Task: estimate the PBE result for orthorhombic MgCaB8 (space group Pmn21) (-0.5% biaxial strain in the (001) plane).
Answer: E_strain 0.527 meV per atom and mean in-plane stress σ∥ (positive = tensile) -1.677 GPa

Task: estimate the MACE-MPA-0 (machine-learned potential) result for orthorhombic HfWO4 (space group Cmmm) (-2.4% biaxial strain in the (001) plane) (remark: doubtful: it relaxed to a cell whose proportions differ from the given one's by over 8%).
Answer: mean atomic volume 12.3 Å3/atom

Q: What does rigid-ion Morse (force field) give for Ca5ZnO6 (space group P-6m2) (+1.5% biaxial strain in the (0001) plane)?
A: The E_strain is 4.278 meV per atom and the mean in-plane stress σ∥ (positive = tensile) is 2.732 GPa.

Q: What does PBE give for an ultrathin sheet of MgSnO2 (-1.5% uniaxial strain along a shortest lattice vector)?
A: The average nearest-neighbor distance ⟨dNN⟩ is 2.058 angstrom, the thickness between the outermost atoms is 1.483 angstrom, the shortest Sn–neighbor distance in the first coordination shell is 2.258 angstrom, the longest Sn–X distance (X = first-shell neighbor) is 2.260 angstrom and the in-plane strain perpendicular to the loading direction is 1.032 %.

Task: estimate the r2SCAN result for monoclinic Fe3Ca2O5 (space group C2/m).
Answer: magnetic moment 0.00 Bohr magnetons per atom

Q: What does rVV10 give for rhombohedral In2B3N3As2 (space group R3m) (at 3 GPa)?
A: The mean atomic volume is 13.1 Å3/atom.

Task: estimate the PBEsol result for cubic manganese metal (space group Im-3m).
Answer: mean atomic volume 10.5 Å3/atom
Experiment gives Mn (I-43m) a volume of 12.21 Å³/atom (298 K, diffraction).

Q: What does HSE06@PBE give for trigonal SnHf2Se6 (space group P-3m1)?
A: The calculated minimum direct energy gap is 1.663 eV.

Task: estimate the SevenNet-0 (machine-learned potential) result for tetragonal lutetium niobate (space group P-4m2) (remark: without LO-TO splitting).
Answer: ω_max(Γ) 634 cm-1

Task: estimate the optB88-vdW result for HfTiS4 (space group P-3m1).
Answer: isotropic shear modulus μ (Hill approximation) 28.36 GPa, VRH Young's modulus 69.54 GPa, elastic stiffness c11 147.2 GPa, elastic stiffness c12 29.75 GPa and elastic stiffness c13 11.56 GPa

Q: What does PBEsol give for cubic Si7C (space group P-43m)?
A: The cell parameter a is 5.162 angstrom, the density is 2.518 g cm⁻³, the average nearest-neighbor distance ⟨dNN⟩ is 2.122 angstrom, the shortest Si–neighbor distance in the first coordination shell is 2.001 angstrom and the longest Si–X distance (X = first-shell neighbor) is 2.324 angstrom.

Task: estimate the revPBE result for monoclinic BiCu2SbS4 (space group P21/m) (remark: doubtful: it includes the strain energy of another functional's geometry).
Answer: ΔHf -0.21 eV per atom

Q: What does LDA give for an ultrathin sheet of molybdenum diselenide (-2.4% uniaxial strain in its plane, at right angles to a shortest lattice vector)?
A: The ionization potential is 5.35 eV.

Q: What does BLYP give for epsilon-Cu3Sn (space group Pmmn) (-1% uniaxial strain along [001])?
A: The calculated bandgap energy is 0.00 eV.
When unstrained Cu3Sn (Cmcm) is measured, the band gap is 0 eV (metallic, no gap).

Q: What does PBE give for tetragonal diindium pentatelluride (space group I4/m) (+1.5% uniaxial strain along [001])?
A: The calculated bandgap energy is 0.75 eV.

Q: What does PBEsol give for hexagonal Sc5GaN6 (space group P-6m2) (+1.5% uniaxial strain along [0001])?
A: The effective mass of electrons is 0.52 mₑ.

Q: What does PET-OMat-S (machine-learned potential) give for monoclinic Pd2PtVSi4 (space group Pm)?
A: The ΔHf is -0.49 eV per atom.

Task: estimate the RPBE result for tetragonal perovskite BTO (+0.5% uniaxial strain along [001]).
Answer: calculated minimum direct energy gap 2.323 eV
Experiment gives unstrained BaTiO3 (P4mm) a smallest direct gap of 3.05 eV (298 K, optical absorption).

Q: What does PBE give for tetragonal Zr2InCsO6 (space group P4/mmm)?
A: The mean atomic volume is 14.6 Å3/atom.

Q: What does rev-vdW-DF2 give for an ultrathin sheet of GeSb2Se4 (-1.6% biaxial strain in its plane) (remark: doubtful)?
A: The EA is 4.70 eV.

Q: What does PBE+D3 give for Al3PAs2 (space group Cm) (remark: doubtful)?
A: The effective mass of electrons is 0.32 mₑ.

Task: estimate the PBEsol result for an ultrathin sheet of ReMoS4.
Answer: density of states N(E) averaged over approximately EF ± 0.2 eV 0.548 states/eV per atom

Q: What does PBE+D3(BJ) give for rhombohedral AgLiF2 (space group R-3m) (-1% uniaxial strain along [1-100])?
A: The effective mass of electrons is 1.04 mₑ.

Q: What does PBE+D3(BJ) give for BiSeI (space group Pnma) (+1.6% uniaxial strain along [010], other dimensions held)?
A: The E_strain is 1.277 meV per atom and the applied uniaxial stress (σ > 0 for tension) is 0.811 GPa.